DFT results

compound; case; method; calculated min. direct gap [eV]; measured
hexagonal diamond (C); (10-10) face, hydrogen-terminated film, 8.7 Å thick; SCC-DFTB+LJ (tight binding); 7.080; bulk C (diamond, Fd-3m): smallest direct gap 7.3 eV
alpha-MoO3; 2D form, 1-layer-thick film; r2SCAN meta-GGA; 2.886; MoO3 (orthorhombic alpha-MoO3, Pnma): smallest direct gap 3.2 eV (nanostructure, diffuse reflectance spectroscopy)